Q: What does SevenNet-0 (machine-learned potential) give for WCrSi₂C₄ (P3m1, trigonal) (using the WMoSi₂C₄ cell parameters)?
A: The lowest zone-center optical phonon frequency (negative if imaginary) is 67.73 cm^-1.

Task: estimate the HSE06 result for RuAl₃ (Pmmn, orthorhombic) (using the AgAl₃ cell parameters).
Answer: electronic DOS in a window of about ±0.2 eV centered on the Fermi energy 0.471 states/eV per atom

Task: estimate the PBEsol+SOC result for inverse Heusler Fe2CoSi (F-43m) (+0.75% biaxial strain in the (001) plane).
Answer: magnetic moment per atom 1.23 μB/atom
Experimentally, unstrained Fe2CoSi (F-43m) has a saturation moment per atom of 1.22 μB (polycrystal, 5 K, SQUID magnetometry at 5 T).

Task: estimate the PET-OMAD-S (machine-learned potential) result for RuGa₂ (I4/mmm, tetragonal).
Answer: isotropic shear modulus μ (Hill approximation) 87.29 GPa, Young's modulus E in the Hill approximation 223.0 GPa, second-order elastic constant C11 259.8 GPa, second-order elastic constant C12 140.7 GPa, second-order elastic constant C13 110.3 GPa and second-order elastic constant C33 262.8 GPa

Task: estimate the r2SCAN result for CaPt₂GaSi (I4mm, tetragonal).
Answer: product of resistivity and electron mean free path along the c direction 17.39 10⁻¹⁶ Ω m²

Task: estimate the PBEsol result for SnSi₅C₆ (P3m1, trigonal).
Answer: enthalpy of formation -0.01 eV atom⁻¹

Q: What does r2SCAN give for Y₃AgAl₃Ge₂ (P6̄2m, hexagonal)?
A: The calculated band gap is 0.00 eV.

Task: estimate the r2SCAN+rVV10 result for ordered SnSe₀.₅S₀.₅ (Pm, monoclinic).
Answer: volume per atom 25.6 Å^3/atom